As measured, BaSb2O6 (P-31m) has a volume of 15.59 Å³/atom (294 K, diffraction).
Task: estimate the PW91 result for BaSb2O6 in P-31m.
Answer: average volume per atom 17 Å³/atom